Computed values

* Pt7PdGeSi7 (Pm), (001) biaxial strain, ε = +2%: PET-MAD-S 1.6 (machine-learned potential) strain-induced change in total energy 8.124 meV per atom, average in-plane stress (tensile positive) 4.056 GPa
* In2Ga3As5 (R3m): PET-OMat-S (machine-learned potential) (remark: without LO-TO splitting) maximum zone-center phonon frequency (no LO-TO splitting) 249 1/cm; vs experiment: In0.4Ga0.6As (alloy, F-43m): highest zone-centre phonon 260 cm⁻¹ (far-infrared reflectivity)
* TlGaAlP3 (Imm2): PBEsol heat of formation -0.23 eV/atom
* RuCoIr2Si8 (P2/m), +1.5% [010] uniaxial strain: PET-OMAD-S (machine-learned potential) mean atomic volume 14.5 Å³ per atom
* KAlTe2 (I4/mcm), (001) biaxial strain, ε = +1%: PBEsol (remark: without LO-TO splitting) maximum zone-center phonon frequency (no LO-TO splitting) 336 1/cm
* W4Se5Te3 (Cm), +1.5% [001] uniaxial strain: MACE-MPA-0+D3(BJ) (machine-learned potential) strain-induced change in total energy 2.233 meV per atom, axial stress under uniaxial loading (tensile positive) 2.156 GPa
* Zn3S2Se (P3m1): PET-OMat-S (machine-learned potential) mean atomic volume 21.3 Å³ per atom
* Co3Ni2Ge2Si3 (Cmmm): PBE+D3(BJ) heat of formation -0.38 eV/atom
* MgZn7O8 (Pm), -1.5% [001] uniaxial strain: PBEsol electron effective mass m* 0.16 m0
* CsNa7Ni2O6 (C2/m): PBE+U mean atomic volume 16.4 Å³ per atom
* CdSn5S6 (Cmm2): rev-vdW-DF2 mean atomic volume 25.0 Å³ per atom
* Sc2SSe2, sheet: PBEsol electron affinity 5.18 eV
* fct FePt: PBE (remark: without LO-TO splitting) maximum zone-center phonon frequency (no LO-TO splitting) 234 1/cm
* Ta2CrCN2 (P-6m2), in the Ta2WCN2 lattice: optB88-vdW (remark: doubtful) mean density of states in a window of roughly ±0.2 eV centred on E_F 0.496 states/eV per atom
* Bi2Te3, two-dimensional structure, biaxially strained in plane by +0.75%: LDA strain-induced change in total energy 0.900 meV per atom, average in-plane stress σ_2D (+ tensile, − compressive) 0.567 N/m
* Sb4S3Se3 (Pmc21), +3.6% [001] uniaxial strain: PBEsol+D3 theoretical minimum direct band gap 0.851 eV; vs experiment: Sb4S3Se3 (alloy, Pnma): band gap 1.33 eV (nanostructure, optical absorption)
* Ta2TiN3 (P-6): PET-OMat-S (machine-learned potential) elastic constant C44 159.3 GPa
* GeSn2N4 (I-42d), at 8 GPa: PBE mean atomic volume 12.4 Å³ per atom
* In2GaTe2Se (Immm), -1.5% uniaxial strain along [010]: r2SCAN maximum distance from Ga to its first-shell neighbors 3.008 Å, average transverse strain 0.353 %
* In2TeP (Imma): r2SCAN crystal density 5.773 g/cm3, mean NN distance 2.764 Å, length of lattice vector a 6.971 Å, unit-cell parameter b 7.133 Å, c-axis length 8.982 Å, ⟨d_NN⟩ (P site, 2-fold coordination) 2.690 Å
* ZrVN2 (P4/mmm), on the lattice of ZrNbN2: r2SCAN theoretical energy gap 0.00 eV
* GeSi4C4Sn (P3m1): PBE heat of formation 0.30 eV/atom
* HfZrTi2O8 (Cmm2), +0.5% [100] uniaxial strain: r2SCAN length of lattice vector a 6.707 Å, unit-cell parameter b 6.690 Å, c-axis length 6.193 Å, crystal density 5.897 g/cm3, mean NN distance 1.976 Å, shortest bond length from Zr to its first coordination sphere 2.080 Å
* perovskite KMgF3, +3% [110] uniaxial strain, lateral dimensions fixed: PBEsol (remark: without LO-TO splitting) maximum zone-center phonon frequency (no LO-TO splitting) 466 1/cm; vs experiment: unstrained KMgF3 (Pm-3m): highest zone-centre phonon 456.7 cm⁻¹ (single crystal, infrared reflectivity at room temperature)
* MoZrSe4, two-dimensional structure: r2SCAN theoretical energy gap 0.00 eV
* ZrTi3Si3Ge (Pm): optB86b-vdW mean density of states in a window of roughly ±0.2 eV centred on E_F 0.294 states/eV per atom
* InSbSe3, sheet: PET-OMat-S+D3(BJ) (machine-learned potential) min. optical phonon freq. at Γ (imag. as negative) 33.04 1/cm
* HfZr2TiO8 (I-4), +3% uniaxial strain along [001]: PET-OMat-S (machine-learned potential) mean atomic volume 11.5 Å³ per atom
* GeSb2S4 (R3m): r2SCAN+rVV10 (remark: without LO-TO splitting) maximum zone-center phonon frequency (no LO-TO splitting) 296 1/cm
* Al2PAs (P3m1): PBEsol total (electronic + ionic) dielectric constant 11.1
* HfSnS4 (P-4m2): MACE-MPA-0 (machine-learned potential) elastic constant C11 59.25 GPa, elastic constant C12 114.4 GPa, elastic constant C13 29.22 GPa, elastic constant C33 43.90 GPa, elastic constant C44 -35.00 GPa
* TiSn2S2Se4 (P3m1), -1% [11-20] uniaxial strain: HSEsol (remark: doubtful: the step to a band edge, which was taken from another method's bands, may not hold here) theoretical minimum direct band gap 0.755 eV